r2SCAN+rVV10 predicts that half-Heusler LuPtBi has a lattice constant a of 6.590 Å. In the lab, it shows a = 6.58 Å (half-Heusler (MgAgAs type), single crystal, X-ray diffraction).
optB88-vdW gives D019 Mg3Cd a lattice constant a of 6.270 Å and a lattice parameter c of 5.084 Å. As measured, it has a = 6.31 Å (hP8).
DFT-r2SCAN gives CsLiSO4 (Pnma) a lattice constant a of 8.664 Å, a lattice parameter b of 5.456 Å and a lattice parameter c of 9.568 Å. In experiments on it, a = 8.809, b = 5.449, c = 9.444 Å (diffraction, on the paper's own axes).
vdW-DF-cx gives defect chalcopyrite HgGa2S4 (I-4) a lattice constant a of 5.517 Å and a lattice parameter c of 10.231 Å. Measurements on it find a = 5.507, c = 10.23 Å (defect chalcopyrite, 298 K).